Calculated properties

Nd3FeGaSe7 [P6_3, no. 173]
functional: PBE
a: 10.32 Å
lattice parameter c: 6.526 Å
experiment: a = 10.245, c = 6.408 Å (293 K, diffraction)

rhombohedral LaFeO3 [R-3c], at 4 GPa
functional: PBEsol
a: 5.514 Å
lattice parameter c: 13.15 Å
density: 6.982 g cm⁻³
mean nearest-neighbour (NN) spacing: 2.051 Å
minimum first-shell distance around La: 2.370 Å
distance from lanthanum to the furthest atom in its first coordination sphere: 2.370 Å
experiment: LaFeO3 (orthorhombic, Pnma) at ambient pressure: density = 6.63 g/cm³

Ba3VRhO6 [C2/c, no. 15]
functional: PBE+U
a: 9.573 Å
lattice constant b: 10.14 Å
lattice parameter c: 7.000 Å
β (conventional cell): 94.70 deg

Hf5C3Ta2 [C2/m, no. 12], pressurized to 3 GPa
functional: LDA
a: 5.438 Å
lattice constant b: 3.130 Å
lattice parameter c: 17.62 Å
density: 14.37 g cm⁻³
mean nearest-neighbour (NN) spacing: 2.373 Å
Ta-site bond length averaged over the 6 nearest neighbours: 3.027 Å

ZrTa2C3 [P-3m1, no. 164], +1.2% equibiaxial strain in (0001)
functional: r2SCAN
a: 3.251 Å
lattice parameter c: 15.62 Å
density: 11.36 g cm⁻³
mean nearest-neighbour (NN) spacing: 2.272 Å
minimum first-shell distance around Zr: 2.323 Å
distance from zirconium to the furthest atom in its first coordination sphere: 2.346 Å

ordered GeSe0.5Te0.5 [R-3m, no. 166]
functional: PBE
a: 4.131 Å
lattice parameter c: 20.18 Å
density: 5.875 g cm⁻³
mean nearest-neighbour (NN) spacing: 2.888 Å

HfSnS4 [P-4m2, no. 115], pressurized to 1.5 GPa
functional: PBEsol
a: 4.305 Å
lattice parameter c: 6.617 Å
density: 5.762 g cm⁻³
mean nearest-neighbour (NN) spacing: 2.489 Å
minimum first-shell distance around Hf: 2.451 Å
distance from hafnium to the furthest atom in its first coordination sphere: 2.451 Å

ordered Si0.5Ge0.5 [P3m1, no. 156]
functional: PBE
a: 3.962 Å
lattice parameter c: 9.710 Å
density: 3.802 g cm⁻³
mean nearest-neighbour (NN) spacing: 2.417 Å

Sc7InN8 [C2/m], +1.5% uniaxial strain along [010]
functional: PBE
a: 10.13 Å
lattice constant b: 4.607 Å
lattice parameter c: 9.055 Å
density: 4.755 g cm⁻³
mean nearest-neighbour (NN) spacing: 2.231 Å
minimum first-shell distance around Sc: 2.192 Å

PtNiAl3 [P3m1, no. 156], +1.6% uniaxial deformation along [1-100]
functional: PBE
a: 4.189 Å
lattice parameter c: 5.074 Å
density: 7.288 g cm⁻³
mean nearest-neighbour (NN) spacing: 2.486 Å
minimum first-shell distance around Al: 2.459 Å
distance from aluminum to the furthest atom in its first coordination sphere: 3.126 Å

LiMnIrO4 [Imma]
functional: PBE+U
a: 5.893 Å
lattice constant b: 6.242 Å
lattice parameter c: 8.693 Å

ordered Ga0.5Al0.5Sb [P3m1, no. 156]
functional: LDA
a: 4.295 Å
lattice parameter c: 7.083 Å
density: 4.993 g cm⁻³
mean nearest-neighbour (NN) spacing: 2.634 Å
minimum first-shell distance around Al: 2.639 Å
distance from aluminum to the furthest atom in its first coordination sphere: 2.665 Å

HfWO5 [Pmma], at 2.5 GPa
functional: PBEsol
a: 7.333 Å
lattice constant b: 3.810 Å
lattice parameter c: 6.184 Å
density: 8.503 g cm⁻³
mean nearest-neighbour (NN) spacing: 1.910 Å
minimum first-shell distance around Hf: 1.945 Å

Ag4FeNi3O8 [C2/m, no. 12]
functional: PBE+U
a: 10.57 Å
lattice constant b: 6.010 Å
lattice parameter c: 7.124 Å
β (conventional cell): 120.4 deg

Rb2HgF4 [I4/mmm], at 1.5 GPa
functional: r2SCAN
a: 4.528 Å
density: 5.309 g cm⁻³
mean nearest-neighbour (NN) spacing: 2.370 Å
minimum first-shell distance around Hg: 2.257 Å
distance from mercury to the furthest atom in its first coordination sphere: 2.264 Å
volume strain ε_V: -3.408 %
experiment: Rb2HgF4 (I4/mmm) at ambient pressure: a = 4.556 Å (single crystal, single-crystal diffraction)

RbMnF5 [Pmc2_1, no. 26]
functional: PBE+U
a: 5.435 Å
lattice constant b: 7.861 Å
lattice parameter c: 10.91 Å

In3Ga3P5As [P3m1, no. 156]
functional: PBE
a: 4.077 Å
lattice parameter c: 20.08 Å
density: 4.500 g cm⁻³
mean nearest-neighbour (NN) spacing: 2.461 Å
minimum first-shell distance around In: 2.532 Å
distance from indium to the furthest atom in its first coordination sphere: 2.648 Å

GeSi2N4 [Cc, no. 9], -1% equibiaxial strain in (001)
functional: PBE
a: 6.512 Å
lattice constant b: 9.299 Å
lattice parameter c: 5.724 Å
density: 4.300 g cm⁻³
mean nearest-neighbour (NN) spacing: 1.755 Å
minimum first-shell distance around Ge: 1.825 Å

TlBiSe2 [R-3m, no. 166], pressurized to 3 GPa
functional: r2SCAN
a: 4.201 Å
lattice parameter c: 22.20 Å
density: 8.389 g cm⁻³
mean nearest-neighbour (NN) spacing: 2.994 Å
minimum first-shell distance around Se: 2.933 Å
distance from selenium to the furthest atom in its first coordination sphere: 3.176 Å
experiment: TlBiSe2 (rhombohedral, R-3m) at ambient pressure: a = 4.24, c = 22.33 Å

SrSc2HfO6 [Imm2, no. 44], pressurized to 4 GPa
functional: PBEsol
a: 5.695 Å
lattice constant b: 7.843 Å
lattice parameter c: 5.451 Å
density: 6.166 g cm⁻³
mean nearest-neighbour (NN) spacing: 2.050 Å
minimum first-shell distance around Sc: 1.982 Å

Ni7AuIn4 [P-6m2, no. 187], pressurized to 4 GPa
functional: PBEsol
a: 4.292 Å
lattice parameter c: 10.43 Å
density: 10.65 g cm⁻³
mean nearest-neighbour (NN) spacing: 2.498 Å
minimum first-shell distance around Ni: 2.478 Å
distance from nickel to the furthest atom in its first coordination sphere: 2.847 Å

AlB7N8 [Cm, no. 8], pressurized to 4 GPa
functional: PBE+D3(BJ)
a: 12.55 Å
lattice constant b: 2.558 Å
lattice parameter c: 8.960 Å
density: 2.649 g cm⁻³
mean nearest-neighbour (NN) spacing: 1.458 Å
minimum first-shell distance around N: 1.381 Å

L12 Pt3Ga [Pm-3m]
functional: PBE
a: 3.941 Å
density: 17.77 g cm⁻³
mean nearest-neighbour (NN) spacing: 2.787 Å
experiment: a = 3.892 Å (γ', AuCu3 type)

Na2LiCoF6 [P2_1/c, no. 14]
functional: PBE+U
a: 5.402 Å
lattice constant b: 5.528 Å
lattice parameter c: 9.380 Å
β (conventional cell): 124.6 deg

Ti2Ir3Pt3B2 [P4mm, no. 99]
functional: PBE
a: 3.912 Å
lattice parameter c: 9.597 Å
density: 14.47 g cm⁻³
mean nearest-neighbour (NN) spacing: 2.196 Å
minimum first-shell distance around Ir: 1.980 Å
distance from iridium to the furthest atom in its first coordination sphere: 2.127 Å

In3GaSe3S [P3m1, no. 156], +0.75% equibiaxial strain in (0001)
functional: PBE+D3(BJ)
a: 3.955 Å
lattice parameter c: 16.37 Å
density: 5.116 g cm⁻³
mean nearest-neighbour (NN) spacing: 2.593 Å
minimum first-shell distance around S: 2.551 Å
distance from sulfur to the furthest atom in its first coordination sphere: 2.551 Å

Pt2CuAl5 [Pm, no. 6], +1.5% equibiaxial strain in (010)
functional: r2SCAN
a: 4.559 Å
lattice constant b: 2.935 Å
lattice parameter c: 8.957 Å
density: 8.362 g cm⁻³
mean nearest-neighbour (NN) spacing: 2.586 Å
minimum first-shell distance around Cu: 2.623 Å

Ba3Ni4Ga4 [I-43m, no. 217]
functional: PBE
a: 7.773 Å

Hg2ZnS2Se [I-4m2]
functional: PBEsol
a: 4.066 Å
lattice parameter c: 17.63 Å
density: 6.946 g cm⁻³
mean nearest-neighbour (NN) spacing: 2.468 Å

SrSi2 [P4132], -1.5% biaxial strain in the (111) plane
functional: r2SCAN
a: 6.489 Å
density: 3.496 g cm⁻³
mean nearest-neighbour (NN) spacing: 2.650 Å
minimum first-shell distance around Sr: 3.214 Å
distance from strontium to the furthest atom in its first coordination sphere: 3.383 Å
strain perpendicular to the (111) plane: 0.714 %
experiment: unstrained SrSi2 (P4332): a = 6.534 Å (polycrystal, powder X-ray diffraction), density = 3.401 g/cm³ (X-ray)

Li2PdIn [F-43m], +0.75% uniaxial strain along [111]
functional: PBEsol
a: 6.312 Å
density: 6.209 g cm⁻³
mean nearest-neighbour (NN) spacing: 2.726 Å
minimum first-shell distance around Pd: 2.725 Å
distance from palladium to the furthest atom in its first coordination sphere: 2.757 Å
⟨ε_⊥⟩: -0.199 %

antifluorite Li2O
functional: PBE
a: 4.627 Å
density: 2.004 g cm⁻³
mean nearest-neighbour (NN) spacing: 2.003 Å
minimum first-shell distance around Li: 2.003 Å
distance from lithium to the furthest atom in its first coordination sphere: 2.003 Å
experiment: a = 4.62 Å (fluorite, X-ray diffraction), density = 2013 kg/m³, or 2.013 g/cm³ (298 K)